{"formula": "α-N", "sg": "Pa-3", "case": "started as Pa-3", "measured": "N2 (Pa-3): optical gap 8.5 eV (film, 6 K, VUV absorption)", "xc": "r²SCAN+D3(BJ)", "calculated direct gap Eg,dir [eV]": 7.781}
{"formula": "orthorhombic SrBa3Ti4O12", "sg": "Amm2", "case": "lattice parameters set to SrPb3Ti4O12 values", "xc": "HSE12", "calculated direct gap Eg,dir [eV]": 3.838}
{"formula": "orthorhombic silver dicyanamide (AgC2N3)", "sg": "Pnma", "case": "+1.2% (100) biaxial strain", "xc": "HSE", "calculated direct gap Eg,dir [eV]": 5.064}
{"formula": "Ca3MgGe4O12", "sg": "Pm", "xc": "B1WC", "calculated direct gap Eg,dir [eV]": 4.053}